Calculated properties

Formula; Symmetry; Functional; Computed band gap [eV]; measured
monoclinic OsSbTe; P2₁/c, no. 14; HSE06 with spin-orbit coupling; 1.3; -
rhombohedral Ba₂LaBiO₆; R3̄, no. 148; DD-r²SCANH with spin-orbit coupling; 4.5; Ba2LaBiO6 (phase not stated): optical gap 1.77 eV (powder, square-root (indirect-type) extrapolation, diffuse reflectance)
trigonal Th₂AsON; P3m1, no. 156; r²SCANh; 1.7; -
SrBiO2Cl; Cmcm; an optimally tuned hybrid with spin-orbit coupling; 4.9; band gap 3.5 eV (powder)
alpha-rubidium azide; -; r²SCAN; 4.7; -
Cu2S; P4/nmm; HSE06; 0.4; Cu2S (chalcocite, P21/c): band gap 1.2 eV (direct)
orthorhombic Pb₂CuO₃; Ibam, no. 72; r²SCAN+rVV10; 1.4; -
KTlCu2S2; P4/nmm; HSE06; 0.0; -
KCuO2; Cmcm; HSE06; 3.0; -
orthorhombic Ra₂LaReO₆; Ima2, no. 46; HSE06; 1.8; -
cubic LaAcN₃; I2₁3, no. 199; HSE06; 0.6; -
tetragonal CsK₂CuO₂; I4/mmm, no. 139; HSE06; 2.9; -
tetragonal K₅HCl₄; I4/m, no. 87; HSE06; 5.2; -
rhombohedral LaTh₂O₄N; R3m, no. 160; an optimally tuned hybrid with spin-orbit coupling; 4.0; -
orthorhombic PtUN₂Br₂; Pmma, no. 51; r²SCAN+rVV10; 0.0; -
tetragonal Cu₄TiS₄; I4̄2m, no. 121; HSE06; 2.4; -
monoclinic aluminum arsenite; P2₁/c, no. 14; HSE06; 5.8; -
half-Heusler TiIrSb; F-43m; HSE06; 1.7; optical gap 2.4 eV (diffuse reflectance)
hexagonal Ti₂Fe₃Ni; P6₃/mmc, no. 194; r²SCAN; 0.0; -
monoclinic C₄O₂S₄; P2₁/c, no. 14; HSE06+D3; 2.3; -
monoclinic Rb₂CuBeCl₆; P2₁/m, no. 11; r²SCAN+rVV10; 1.4; -
cubic potassium chromium trifluoride; Pm3̄m, no. 221; r²SCAN; 0.0; -
orthorhombic Ca₂ZnAs₂; Cmc2₁, no. 36; HSE06; 1.6; -
hexagonal MnFe₆Ge₆; P6/mmm, no. 191; GGA-PBE; 0.0; -